Computed values

crystal; space group; system; functional; remark; result; experiment
Ti2Sn3O10; #65; -; MACE-MPA-0 (machine-learned potential); -; "shear modulus (Hill average) 89.88 GPa; Young's modulus (Hill average) 231.0 GPa; energy relative to the Cmm2 order -0.880 meV/atom; Poisson's ratio (Hill average) 0.285; longitudinal speed of sound in a polycrystal 7.212 km/s; transverse speed of sound in a polycrystal 3.956 km/s"; -
ordered Zr0.5Ti0.5N; #12; -; PBEsol; -; volume 10.6 Å³ per atom; -
CoAg; #187; -; PBE; -; net moment 0.88 μB per atom; -
TiTa2Nb2N5; #139; -; r2SCAN; doubtful; density of states within about 0.2 eV of the Fermi level 0.407 states/eV per atom; -
Ti2PdZn; P4/mmm; -; vdW-DF; doubtful: it includes the strain energy of another functional's geometry; energy of formation -0.30 eV per atom; -
cubic ZnIn2S4; #227; -; MACE-MPA-0 (machine-learned potential); -; energy of formation -0.63 eV per atom; -
PdP2; C2/c; +1.5% biaxial strain in the (001) plane; PBE; -; mean electron mass 0.24 electron masses; -
cubic SrHfO3; Pm-3m; -; r2SCAN; -; "shear modulus (Hill average) 109.8 GPa; Young's modulus (Hill average) 273.8 GPa; elastic constant C11 376.6 GPa; elastic constant C12 81.83 GPa; elastic constant C44 90.04 GPa"; "SrHfO3 (orthorhombic perovskite, Pnma): shear modulus 87.9 GPa (ceramic, 298 K, 91% dense, ultrasonic pulse-echo); SrHfO3 (perovskite, Pnma): Young's modulus 220 GPa (polycrystal, 91% dense)"
HfZr4N5; R-3m; +1.5% uniaxial strain along [0001]; PBE; -; "density of states within about 0.2 eV of the Fermi level 0.347 states/eV per atom; uniaxial stress, positive in tension 4.562 GPa"; -
NaLiTa2O6; #38; -; MACE-MPA-0+D3(BJ) (machine-learned potential); -; energy of formation -2.82 eV per atom; -
Cd2MgS3; P3m1; -; GW (G0W0@PBE); -; calculated band gap 2.60 eV; -
orthorhombic perovskite KNbO3; -; +1.5% shear strain between [001] and [010]; PBE; without LO-TO splitting; top optical phonon 610 cm⁻¹; unstrained KNbO3 (orthorhombic perovskite, Amm2): highest zone-centre phonon 600 cm⁻¹ (ceramic, 300 K, Raman)
Y3AlO6; #8; -; PBE; -; "shortest distance from Al to its first shell of neighbours 1.742 Å; longest distance from Al to its first shell of neighbours 1.909 Å"; -
Be4TeO7; F-43m; -; PBE; -; energy of formation -2.18 eV per atom; -
GaAl5As6; #8; -2% uniaxial strain along [100]; PBE; -; calculated smallest direct gap 1.072 eV; -
Tl2SiF6; #225; -3% biaxial strain in the (111) plane; PBEsol; without LO-TO splitting; top optical phonon 705 cm⁻¹; unstrained Tl2SiF6 (Fm-3m): highest zone-centre phonon 690 cm⁻¹ (powder, ATR infrared spectroscopy)
HfTaSi3Ge; #8; -; optB88-vdW; -; density of states within about 0.4 eV of the Fermi level 0.398 states/eV per atom; -
NbRh3; #221; -; MACE-MPA-0 (machine-learned potential); -; bulk modulus 265 GPa; -
Th2As2SeS; #11; at 3 GPa; r2SCAN; -; "lattice constant a 8.104 Å; lattice constant b 4.048 Å; lattice constant c 8.347 Å; density 8.794 g/cm³; mean distance to the nearest neighbour 2.914 Å; mean distance from the As site to its 8 nearest neighbours 2.955 Å"; -
BGaAlP3; #44; -; PBE; -; energy of formation -0.28 eV per atom; -
NiCu; #65; -; PBEsol; -; mean Fermi velocity 3.433 10⁵ m/s; -
Fe3MnPtNi; #99; -; PET-OMat-S (machine-learned potential); -; volume 11.8 Å³ per atom; -
Pb2ZrSnO6; #99; -; r2SCAN; doubtful: it includes the strain energy of another functional's geometry; energy of formation -2.22 eV per atom; -
CaCu5-type LaNi5; -; at 16 GPa; PBEsol; -; calculated band gap 0.00 eV; LaNi5 (Haucke compound, P6/mmm) at ambient pressure: band gap 0 eV (a metal, no gap)